Bulk modulus: theory against experiment

Be3Mn4Si3O12S (P-43n): calculated: HSE 122 GPa; PBE0 122 GPa; GGA-PBE 111 GPa; GGA-PBEsol 118 GPa; DFT-LDA 126 GPa | lab: 111 GPa (helvite, single crystal, single-crystal compression)
La3Ni2O7-2222 (Cmcm): calculated: r2SCAN+U 156 GPa; r²SCAN 155 GPa | lab: 143.6 GPa (bilayer Ruddlesden-Popper (2222), single crystal, high-pressure single-crystal XRD)
rock-salt ThAs: calculated: DFT-LDA 114 GPa; r²SCAN 106 GPa; r2SCAN+rVV10 109 GPa | lab: 118 GPa (high-pressure X-ray diffraction)
rock-salt PbSe (Fm-3m): calculated: SCAN 52.8 GPa; PBE0 52.3 GPa; GGA-PBEsol 53.89 GPa; DFT-LDA 58.9 GPa; r²SCAN 51.9 GPa | lab: 50 GPa
tetragonal BaTiO3: calculated: HSE06+D3 148 GPa; HSE06+D3, Reuss's bound, as under hydrostatic pressure 138 GPa; r²SCAN 115 GPa | lab: 177 GPa (tetragonal, 293 K, polycrystal average from single-crystal data); 168 GPa (tetragonal, single crystal, 298 K, Reuss value from single-crystal elastic constants); 174 GPa
xenotime ErPO4: calculated: r²SCAN 162 GPa | lab: 168 GPa
EuCd2As2 (P-3m1): calculated: r2SCAN+rVV10 57.2 GPa; r²SCAN 54 GPa | lab: 60 GPa (powder, room-temperature synchrotron XRD in neon to 34.6 GPa)
hexagonal NbSi2: calculated: GGA-PBE 175 GPa; PET-OMAD-S (machine-learned potential) 160.9 GPa; PET-OMat-S (machine-learned potential) 171 GPa; r²SCAN 184 GPa; GGA-PBEsol 187.7 GPa | lab: 191.5 GPa (single crystal, resonant ultrasound spectroscopy)
YFe4P12 (Im-3): calculated: HSE 171.4 GPa; GGA-PBEsol 175.1 GPa; MACE-MPA-0 (machine-learned potential) 177.9 GPa; r²SCAN 166 GPa | lab: 144 GPa (synchrotron powder XRD in diamond anvil cell to 10 GPa)
bixbyite Y2O3: calculated: HSE 149 GPa; GGA-PBEsol 149 GPa; PBE0 149 GPa; GGA-PBE 138 GPa; DFT-LDA 160 GPa | lab: 143 GPa; 148.9 GPa (polycrystal, 99.7% dense, ultrasonic); 145 GPa; 147 GPa (C-type cubic bixbyite, powder, high-pressure XRD)
merenskyite (PdTe2): calculated: PET-OMAD-S (machine-learned potential) 75.78 GPa; r2SCAN+D3(BJ) 63.09 GPa; PBE+D3(BJ) 72.75 GPa; GGA-PBEsol 69.94 GPa; r²SCAN 53 GPa | lab: 59 GPa (trigonal layered CdI2-type, powder, 300 K, high-pressure XRD)
cubic Cu3N: calculated: PET-OMat-S (machine-learned potential) 122.6 GPa; GGA-PBEsol 133.1 GPa; DFT-LDA 143.4 GPa; r²SCAN 129 GPa; HSE 117 GPa | lab: 114 GPa (powder, synchrotron X-ray diffraction in a diamond anvil cell)